DFT results

compound & symmetry & system & functional & remark & result & experiment \\
\hline
Hf1 Rh5 Y4 & P4/mmm, no. 123 & +1.5% uniaxial strain along [001], other dimensions held & PBEsol & - & density of electronic states g(E) within roughly 0.2 eV on either side of the Fermi level 0.485 states/eV per atom & - \\
Al5 As4 Bi2 In1 & P3m1, no. 156 & - & PBEsol & without LO-TO splitting & maximum zone-center phonon frequency (no LO-TO splitting) 343 1/cm & - \\
Ba1 F1 P1 Ru1 & P4/nmm, no. 129 & - & HSEsol & - & computed energy band gap 0.0 eV & - \\
C4 Si1 Ti1 W2 & P3m1, no. 156 & - & PET-MAD-S 1.6 (machine-learned potential) & - & shear modulus (VRH average) 71.92 GPa; aggregate Young's modulus Y (VRH) 193.1 GPa; second-order elastic constant C$_{11}$ 281.9 GPa; second-order elastic constant C$_{12}$ 120.5 GPa; second-order elastic constant C$_{13}$ 177.2 GPa; second-order elastic constant C$_{33}$ 375.6 GPa & - \\
ordered In$_{0.5}$Al$_{0.5}$As & P3m1, no. 156 & -3% biaxial strain in the (11-20) plane & PBEsol & - & mean atomic volume 25 Å³ per atom & - \\
Ni4Rh5Cu & P4/mmm & - & r2SCAN & - & formation enthalpy 0.1 eV/atom & - \\
C$_{12}$H$_{4}$I$_{4}$Se$_{2}$S$_{4}$ & P$\bar{1}$, no. 2 & - & r²SCAN+rVV10 & - & formation enthalpy 0.2 eV/atom & - \\
Cd3 S2 Se4 Zn3 & Pm, no. 6 & - & Stillinger-Weber (force field) & - & shear modulus (VRH average) 32.32 GPa; aggregate Young's modulus Y (VRH) 83.29 GPa; ν$_{H}$ 0.288; longitudinal sound velocity v$_{l}$ (polycrystalline) 4.553 km/s; transverse acoustic velocity v$_{T}$ in polycrystalline form 2.482 km/s; elastic Debye temperature θ$_{D}$ 285.4 K & - \\
LaCo4Si & Cmmm & - & MACE-MPA-0 (machine-learned potential) & - & mean atomic volume 14 Å³ per atom & - \\
As1 S1 & C2/c, no. 15 & - & PET-OMat-S (machine-learned potential) & doubtful: it includes the strain energy of another functional's geometry & formation enthalpy -0.1 eV/atom & formation enthalpy = -33.6 kJ/mol (at 298 K, by fluorine bomb calorimetry) \\
Ge3 Ni1 Y2 & P6/mmm, no. 191 & +3% biaxial strain in the (11-20) plane, other dimensions held & PET-OMat-S (machine-learned potential) & - & strain energy E$_{s}$ 20.57 meV per atom; direction-averaged in-plane stress σ$_{ip}$ (positive for tension) 5.160 GPa & - \\
Fe6 Ga1 Tl1 & P4/mmm, no. 123 & - & BEEF-vdW & - & mean atomic volume 13 Å³ per atom & - \\
Al4 Ga2 P3 Sb3 & P$\bar{4}$m2, no. 115 & - & PBEsol & - & formation enthalpy -0.2 eV/atom & - \\
C6 Cr1 Ge3 Ta2 & P3m1, no. 156 & - & HSE06 & - & mean atomic volume 13 Å³ per atom & - \\
Ce1 F8 K2 Lu1 & P4/mmm, no. 123 & - & PBEsol & - & largest single-site spin moment (m$_{max}$) 0.931 μ_B & - \\
Ac1 Cs1 Te2 & P6$_{3}$/mmc, no. 194 & - & PBEsol & - & lowest q = 0 optical phonon frequency ν$_{opt}$ (minus sign if imaginary) 23.47 1/cm & - \\
C$_{2}$H$_{18}$CdN$_{2}$O$_{12}$S$_{2}$ & P$\bar{1}$, no. 2 & +1.6% biaxial strain in the (001) plane & HSE06+D3 & - & computed energy band gap 6.6 eV & - \\
Cr1 Hf1 N7 Ti5 & R3m, no. 160 & - & BEEF-vdW & - & computed energy band gap 0.0 eV & - \\
CH$_{7}$N$_{7}$O$_{4}$ & Pc, no. 7 & - & r²SCAN0 & - & computed energy band gap 4.7 eV & - \\
C$_{13}$H$_{10}$N$_{4}$Te$_{5}$ & C2, no. 5 & +1.5% biaxial strain in the (010) plane & HSE06+D3 & - & cell parameter a 19.75 angstrom; unit-cell edge length b 6.699 angstrom; lattice parameter c 8.037 angstrom; mass per unit volume 2.881 g cm⁻³; nearest-neighbor distance averaged over all atoms 1.295 angstrom; shortest C–X distance (X in the first shell) 1.082 angstrom & - \\
Al8 Fe4 Zr1 & I4/mmm, no. 139 & at 5 GPa & WC & - & density of electronic states g(E) within roughly 0.4 eV on either side of the Fermi level 0.544 states/eV per atom; spin polarization near the Fermi level -15.21 %; largest single-site spin moment (m$_{max}$) 1.238 μ_B & - \\
Nb1 O8 Ru3 & C2/m, no. 12 & at 10 GPa & WC & - & density of electronic states g(E) within roughly 0.4 eV on either side of the Fermi level 0.665 states/eV per atom & - \\
Cr2FePt9 & P4/mmm & - & BLYP & - & density of electronic states g(E) within roughly 0.4 eV on either side of the Fermi level 1.147 states/eV per atom; spin polarization near the Fermi level 24.92 %; largest single-site spin moment (m$_{max}$) 3.214 μ_B & - \\
Al1 In1 Se8 W2 & Cm, no. 8 & - & r2SCAN & - & formation enthalpy -0.5 eV/atom & - \\